In experiments on LaScO3 (Pnma), a = 5.791, b = 8.095, c = 5.68 Å (diffraction, on the paper's own axes). At the HSEsol level, orthorhombic LaScO$_{3}$ (space group Pnma) shows an a-axis lattice constant of 5.745 Å, a cell parameter along the b axis of 8.014 Å and a c of 5.622 Å.
As measured, O4 Tb1 V1 (I41/amd) has a = 7.177, c = 6.329 Å (diffraction). According to LAK, O4 Tb1 V1 (space group I4$_{1}$/amd) has an a-axis lattice constant of 7.188 Å and a c of 6.355 Å.
According to BEEF-vdW, B33 HfPt has an a-axis lattice constant of 3.387 Å, a cell parameter along the b axis of 10.379 Å and a c of 4.337 Å.
In the lab, CsAuCl3 (I4/mmm) shows a = 7.49, c = 10.87 Å (tetragonal perovskite superlattice). At the PBE0 level, tetragonal CsAuCl$_{3}$ perovskite (space group I4/mmm) shows an a-axis lattice constant of 7.667 Å and a c of 11.198 Å.
Measurements on NiP2 (C2/c) find a = 6.374, b = 5.616, c = 5.629 Å (single crystal, 100 K, single-crystal X-ray diffraction, on the paper's own axes). At the B3LYP level, monoclinic NiP$_{2}$ shows an a-axis lattice constant of 6.728 Å, a cell parameter along the b axis of 5.619 Å, a c of 5.662 Å and an angle between the a and c axes of 118.76 degrees.
Experiment gives Cd (P63/mmc) a = 2.979, c = 5.618 Å (HCP). According to LDA, hcp Cd has an a-axis lattice constant of 2.919 Å and a c of 5.407 Å.
Experiment gives LaInO3 (Pnma) a = 5.932, b = 8.214, c = 5.718 Å (powder XRD, on the paper's own axes). According to vdW-DF2, orthorhombic LaInO$_{3}$ has an a-axis lattice constant of 6.123 Å, a cell parameter along the b axis of 8.481 Å and a c of 5.875 Å.
As measured, LiGaO2 (Pna21) has a = 5.395, b = 6.367, c = 5.005 Å (diffraction, on the paper's own axes). At the HSE06 level, LiGaO2 (space group Pna21) shows an a-axis lattice constant of 5.416 Å, a cell parameter along the b axis of 6.370 Å and a c of 5.022 Å.
As measured, YbPO4 (I41/amd) has a = 6.809, c = 5.964 Å (diffraction). At the r²SCAN+rVV10 level, YbPO4 (space group I41/amd) shows an a-axis lattice constant of 6.797 Å and a c of 5.959 Å.
Experiment gives Ba1 F4 Mg1 (Cmc21) a = 4.121, b = 14.488, c = 5.815 Å (150 K, diffraction, on the paper's own axes). At the B3LYP level, Ba1 F4 Mg1 (space group Cmc2$_{1}$) shows an a-axis lattice constant of 4.139 Å, a cell parameter along the b axis of 14.845 Å and a c of 5.902 Å.
As measured, Ir1 Sn1 Zr1 (P-62c) has a = 7.321, c = 7.322 Å (single crystal, single-crystal X-ray diffraction). According to BLYP, Ir1 Sn1 Zr1 (space group P$\bar{6}$2c) has an a-axis lattice constant of 7.479 Å and a c of 7.581 Å.
As measured, LaAg (Pm-3m) has a = 3.79 Å (CsCl type). At the optB88-vdW level, B2 LaAg shows an a-axis lattice constant of 3.808 Å.
Experiment gives Gd2 O3 (Ia-3) a = 10.813 Å. According to vdW-DF3-opt2, Gd2 O3 (space group Ia$\bar{3}$) has an a-axis lattice constant of 10.787 Å.
As measured, Rh3 Th1 (Pm-3m) has a = 4.173 Å (diffraction). According to r²SCAN+D4, Rh3 Th1 (space group Pm$\bar{3}$m) has an a-axis lattice constant of 4.088 Å.
In experiments on NbFe2 (P63/mmc), a = 4.82, c = 7.87 Å (MgZn2 type (C14)). According to HSE06+D3, C14 Laves phase NbFe$_{2}$ (space group P6$_{3}$/mmc) has an a-axis lattice constant of 4.890 Å and a c of 7.959 Å.
Experiment gives BiI3 (R-3) a = 7.526, c = 20.731 Å (rhombohedral layered, 300 K, hexagonal setting, synchrotron powder XRD). At the PBEsol level, rhombohedral BiI$_{3}$ shows an a-axis lattice constant of 7.575 Å and a c of 20.891 Å.
In experiments on Cl4 Zr1 (P2/c), a = 6.361, b = 7.407, c = 6.256 Å (X-ray diffraction, on the paper's own axes). At the r²SCAN+D4 level, Cl4 Zr1 (space group P2/c) shows an a-axis lattice constant of 6.366 Å, a cell parameter along the b axis of 7.477 Å, a c of 6.278 Å and an angle between the a and c axes of 108.90 degrees.
As measured, Eu3 Fe5 O12 (Ia-3d) has a = 12.52 Å (garnet, 298 K). According to revPBE, Eu3 Fe5 O12 (space group Ia$\bar{3}$d) has an a-axis lattice constant of 12.671 Å.
When GeS2 (P21/c) is measured, a = 6.695, b = 16.037, c = 11.423 Å (monoclinic layered, single crystal, 300 K, single-crystal X-ray diffraction, on the paper's own axes). According to HSE06+D3, beta-GeS$_{2}$ has an a-axis lattice constant of 6.665 Å, a cell parameter along the b axis of 15.955 Å, a c of 11.143 Å and an angle between the a and c axes of 90.79 degrees.
Experimentally, LaOs2 (P63/mmc) has a = 5.419, c = 9.083 Å (MgZn2 type (C14)). At the r²SCAN+D4 level, LaOs2 (space group P63/mmc) shows an a-axis lattice constant of 5.330 Å and a c of 9.285 Å.
Experiment gives Ce1 Rh3 (Pm-3m) a = 4.023 Å (Cu3Au type). At the optB86b-vdW level, Ce1 Rh3 (space group Pm$\bar{3}$m) shows an a-axis lattice constant of 4.031 Å.
In experiments on TmPO4 (I41/amd), a = 6.839, c = 5.986 Å (tetragonal). According to vdW-DF3-opt2, zircon-type TmPO$_{4}$ has an a-axis lattice constant of 6.812 Å and a c of 5.975 Å.
Measurements on URu2Si2 (I4/mmm) find a = 4.196, c = 9.745 Å (diffraction). At the vdW-DF2 level, URu2Si2 (space group I4/mmm) shows an a-axis lattice constant of 4.277 Å and a c of 9.785 Å.
In the lab, Li2ZrF6 (P-31m) shows a = 4.98, c = 4.66 Å. According to B3LYP, Li2ZrF6 (space group P-31m) has an a-axis lattice constant of 5.011 Å and a c of 4.683 Å.